Formula & Space group & System & Method & Remark & Result & experimental value \\
\hline
Nb$_{2}$MnB$_{2}$ & P4/mbm, tetragonal & FM ordering & TPSS & - & DOS within ~0.2 eV of E$_{F}$ 0.507 states/eV per atom; spin polarization near the Fermi level 35.12 %; largest single-site spin moment (m$_{max}$) 0.464 Bohr magnetons & - \\
Mg$_{3}$CdZn$_{2}$O$_{6}$ & P3m1, trigonal & (0001)-plane biaxial strain: +2% & LDA & - & theoretical band-gap energy 0.73 eV & - \\
Ga$_{5}$P$_{2}$As$_{3}$ & Imm2, orthorhombic & - & PET-MAD-S 1.6+D3(BJ) (machine-learned potential) & - & atomic volume 21.4 A^3/atom & - \\
NaBiS$_{2}$ & R-3m, rhombohedral & (0001)-plane biaxial strain: -1% & HSE06@PBE & - & theoretical lowest direct bandgap 2.292 eV & NaBiS2 (alloy, Fm-3m): band gap = 1.4 eV (nanostructure, optical absorption) \\
MgTiO3 & C2/m & +3% biaxial strain in the (001) plane & r²SCAN & - & longest O bond length in the first coordination shell 2.456 angstrom; strain perpendicular to the (001) plane -2.462 % & - \\
In$_{5}$BN$_{6}$ & Cm, monoclinic & - & GGA-PBE & - & E$_{form}$ -0.02 eV per atom & - \\
Cd$_{2}$SeTe & R-3m, rhombohedral & - & GGA-PBE & - & density 6.825 g/cc; mean distance to the closest neighbouring atom 2.938 angstrom; a-axis lattice constant 4.175 angstrom; cell length c 20.86 angstrom; avg. NN distance at the Cd site (6 neighbors) 2.974 angstrom & - \\
spinel Mg$_{2}$VO$_{4}$ & - & FM ordering & LDA & doubtful: it includes the strain energy of another functional's geometry & E$_{form}$ -2.71 eV per atom & - \\